{"compound": "hexagonal LiTlCrO4", "space_group": "P6_3, No. 173", "method": "r2SCAN", "Pugh's ductility index (B/G)": 2.49, "vl [km s⁻¹]": 3.18, "vt [km s⁻¹]": 1.63, "mean sound velocity vm [km s⁻¹]": 1.82, "Debye temperature (ΘD) [K]": 215, "minimum lattice thermal conductivity [W/m-K]": 0.56}
{"compound": "Rh3PtBi4", "space_group": "P2/m", "method": "r2SCAN", "remark": "metallic, and in good metals electrons carry most of the heat", "Pugh's ductility index (B/G)": 3.01, "vl [km s⁻¹]": 3.71, "vt [km s⁻¹]": 1.78, "mean sound velocity vm [km s⁻¹]": 2.00, "Debye temperature (ΘD) [K]": 214, "minimum lattice thermal conductivity [W/m-K]": 0.52}
{"compound": "Mg5AgAu6", "space_group": "Immm", "method": "r2SCAN", "remark": "metallic, and in good metals electrons carry most of the heat", "Pugh's ductility index (B/G)": 3.88, "vl [km s⁻¹]": 3.40, "vt [km s⁻¹]": 1.49, "mean sound velocity vm [km s⁻¹]": 1.68, "Debye temperature (ΘD) [K]": 193, "minimum lattice thermal conductivity [W/m-K]": 0.53}
{"compound": "orthorhombic Pd4PtAg", "space_group": "Fddd, No. 70", "method": "r2SCAN", "remark": "metallic, and in good metals electrons carry most of the heat", "Pugh's ductility index (B/G)": 3.11, "vl [km s⁻¹]": 4.43, "vt [km s⁻¹]": 2.10, "mean sound velocity vm [km s⁻¹]": 2.36, "Debye temperature (ΘD) [K]": 283, "minimum lattice thermal conductivity [W/m-K]": 0.78}
{"compound": "monoclinic Cu5Ge2S7", "space_group": "C2, No. 5", "method": "r2SCAN", "remark": "metallic, and in good metals electrons carry most of the heat", "Pugh's ductility index (B/G)": 2.38, "vl [km s⁻¹]": 5.42, "vt [km s⁻¹]": 2.81, "mean sound velocity vm [km s⁻¹]": 3.15, "Debye temperature (ΘD) [K]": 357, "minimum lattice thermal conductivity [W/m-K]": 0.89}
{"compound": "tetragonal Ba2Ag3Zn4Sn", "space_group": "P-4m2, No. 115", "method": "r2SCAN", "remark": "metallic, and in good metals electrons carry most of the heat", "Pugh's ductility index (B/G)": 3.84, "vl [km s⁻¹]": 3.18, "vt [km s⁻¹]": 1.40, "mean sound velocity vm [km s⁻¹]": 1.58, "Debye temperature (ΘD) [K]": 163, "minimum lattice thermal conductivity [W/m-K]": 0.40}
{"compound": "Ba2FeGe2O7", "space_group": "P-421m", "method": "r2SCAN+U", "Pugh's ductility index (B/G)": 2.47, "vl [km s⁻¹]": 5.03, "vt [km s⁻¹]": 2.58, "mean sound velocity vm [km s⁻¹]": 2.89, "Debye temperature (ΘD) [K]": 337, "minimum lattice thermal conductivity [W/m-K]": 0.87}
{"compound": "tetragonal Ca4In3Ge", "space_group": "P4/mmm, No. 123", "method": "r2SCAN", "remark": "metallic, and in good metals electrons carry most of the heat", "Pugh's ductility index (B/G)": 2.06, "vl [km s⁻¹]": 3.86, "vt [km s⁻¹]": 2.09, "mean sound velocity vm [km s⁻¹]": 2.34, "Debye temperature (ΘD) [K]": 232, "minimum lattice thermal conductivity [W/m-K]": 0.50}
{"compound": "spinel MgFe2O4", "method": "r2SCAN+U", "Pugh's ductility index (B/G)": 2.35, "vl [km s⁻¹]": 7.89, "vt [km s⁻¹]": 4.11, "mean sound velocity vm [km s⁻¹]": 4.60, "Debye temperature (ΘD) [K]": 619, "minimum lattice thermal conductivity [W/m-K]": 1.8}
{"compound": "tetragonal LuRu4B4", "space_group": "I4_1/acd, No. 142", "method": "r2SCAN", "remark": "metallic, and in good metals electrons carry most of the heat", "Pugh's ductility index (B/G)": 2.38, "vl [km s⁻¹]": 6.37, "vt [km s⁻¹]": 3.31, "mean sound velocity vm [km s⁻¹]": 3.70, "Debye temperature (ΘD) [K]": 490, "minimum lattice thermal conductivity [W/m-K]": 1.4}
{"compound": "MgPd6Al8", "space_group": "R-3", "method": "r2SCAN", "remark": "metallic, and in good metals electrons carry most of the heat", "Pugh's ductility index (B/G)": 2.01, "vl [km s⁻¹]": 6.04, "vt [km s⁻¹]": 3.31, "mean sound velocity vm [km s⁻¹]": 3.69, "Debye temperature (ΘD) [K]": 434, "minimum lattice thermal conductivity [W/m-K]": 1.1}
{"compound": "tetragonal Ti4VMn5", "space_group": "P4/mmm, No. 123", "method": "r2SCAN", "remark": "metallic, and in good metals electrons carry most of the heat", "Pugh's ductility index (B/G)": 1.57, "vl [km s⁻¹]": 5.08, "vt [km s⁻¹]": 2.98, "mean sound velocity vm [km s⁻¹]": 3.31, "Debye temperature (ΘD) [K]": 412, "minimum lattice thermal conductivity [W/m-K]": 1.1}
{"compound": "inverse spinel MgGa2O4", "space_group": "P4_122, No. 91", "method": "r2SCAN", "Pugh's ductility index (B/G)": 1.95, "vl [km s⁻¹]": 7.88, "vt [km s⁻¹]": 4.35, "mean sound velocity vm [km s⁻¹]": 4.85, "Debye temperature (ΘD) [K]": 668, "minimum lattice thermal conductivity [W/m-K]": 2.0}
{"compound": "Ni9CuSn2", "space_group": "P4/mmm", "method": "r2SCAN", "remark": "metallic, and in good metals electrons carry most of the heat", "Pugh's ductility index (B/G)": 2.47, "vl [km s⁻¹]": 5.53, "vt [km s⁻¹]": 2.84, "mean sound velocity vm [km s⁻¹]": 3.18, "Debye temperature (ΘD) [K]": 414, "minimum lattice thermal conductivity [W/m-K]": 1.2}
{"compound": "Lu2Pd2In", "space_group": "P4/mbm", "method": "r2SCAN", "remark": "metallic, and in good metals electrons carry most of the heat", "Pugh's ductility index (B/G)": 2.69, "vl [km s⁻¹]": 3.73, "vt [km s⁻¹]": 1.86, "mean sound velocity vm [km s⁻¹]": 2.09, "Debye temperature (ΘD) [K]": 226, "minimum lattice thermal conductivity [W/m-K]": 0.55, "measured": "Debye temperature = 190 K (polycrystal, calorimetric, low-temperature specific heat)"}
{"compound": "tetragonal TbTiGe", "space_group": "P4/nmm, No. 129", "method": "r2SCAN", "remark": "metallic, and in good metals electrons carry most of the heat", "Pugh's ductility index (B/G)": 1.58, "vl [km s⁻¹]": 4.81, "vt [km s⁻¹]": 2.82, "mean sound velocity vm [km s⁻¹]": 3.12, "Debye temperature (ΘD) [K]": 336, "minimum lattice thermal conductivity [W/m-K]": 0.76}